TiNF (titanium nitride fluoride) (space group Pmmn) / vdW-DF-cx / theoretical band gap E_g 0.68 eV
BaCdO2 (space group P3121) / r2SCAN / bulk elastic modulus 75 GPa
HfRhCu2 intermetallic (space group P4/mmm) / r2SCAN / modulus of elasticity in shear 44 GPa / elastic modulus (E) 121 GPa
Ca2Si5N8 (space group Cc) / r²SCAN+rVV10 / total magnetic moment per atom 0.00 μB per atom
Hf3SiN2 (space group P63/mmc), (10-10) surface / RPBE / ΔE_N (RPBE) -1.40 eV
Ag2MoO4 (silver(I) molybdate) (space group Fd-3m) / r²SCAN+rVV10 / bulk elastic modulus 92 GPa
Zr3Be2B4 (zirconium beryllium boride) (space group C2/m) / r2SCAN / bulk elastic modulus 197 GPa
Ba2HfTiO6 (barium hafnium titanium oxide) (space group Fm-3m), no spin / r²SCANh / heat of formation -3.55 eV per atom
Mg3In5 intermetallic (space group I4/mmm) / r²SCAN+rVV10 / total magnetic moment per atom 0.00 μB per atom
Cr3Mg2SbS8 (space group R-3m) / HSE06 / theoretical band gap E_g 1.08 eV
Zr2O (zirconium oxide) (space group P312) / r²SCAN, with faces that a learned potential relaxed and DFT didn't / 5 nm particle formation energy from slabs optimized with a machine learning potential rather than DFT -1.702 eV per atom
Li2NiO3 (lithium nickel oxide) (space group C2/m) / G0W0@r²SCAN, before the exciton / theoretical G0W0 band gap without excitonic effects 2.46 eV
CdPb2O2Br2(0 1 0) surface (space group C2/m) / r2SCAN (remark: on (010)) / dissociative adsorption barrier of gas-phase NH3 (r2SCAN) 0.00 eV
brannerite cadmium metavanadate(2 0 1) surface / r²SCAN+rVV10 / E_surf 0.87 J/m2
Cu3InTe4 (copper indium telluride) (space group P-4m2) / r²SCAN+rVV10 / total magnetic moment per atom 0.00 μB per atom
CsGeSe3 (space group P-1) / r²SCAN+rVV10 / mean atomic volume 33.7 Å³/atom; vs measured: CsGeSe3 (Pna21): volume 34.02 Å³/atom (293 K, diffraction)
Hg2ZnSe3 (mercury zinc selenide) (space group Cc), O interstitial (O_i) / r²SCAN+rVV10 / interstitial oxygen binding energy 0.14 eV / change in cell volume induced by one extra oxygen atom 11.0 Å^3 / Δμ_tot of the cell upon incorporation of a single O atom 0.00 μB
Ti32CuO4N12 (space group R-3m), no spin / r2SCAN / theoretical density 4.95 g cm⁻³ / cohesive energy 5.93 eV per atom / Fermi-level density of states 0.738 per eV per atom
Na6Si2Se7 (space group C2/c) / r²SCAN+rVV10 / heat of formation -1.08 eV per atom
MnZn (space group Fd-3m) / r2SCAN / largest atomic magnetic moment 3.69 μB / saturation magnetization 0.00 T / unsigned degree of spin polarisation at E_F 0.00 % / min(E_non-FM) − E_FM -381 meV per magnetic atom; vs measured: Mn0.50Zn0.50 (alloy, β1, CsCl type, Pm-3m): ordered moment 3.4 μB (for Mn, canted, total Mn moment, neutron diffraction)
CeIn2Bi intermetallic (space group P4/mmm) / r2SCAN / mean atomic volume 27.8 Å³/atom
YZr4N5 (yttrium zirconium nitride) (space group C2/m), neutral N vacancy (V_N), N-rich / r2SCAN / formation energy 3.67 eV
HoCrO4Cl (space group C2/m) / r²SCAN+rVV10 / theoretical density 4.83 g cm⁻³ / formation energy with respect to competing phases -39 meV per atom
TiCu3Zn intermetallic (space group Cmcm), (1 1 0) slab / r2SCAN / E_surf 1.79 J/m2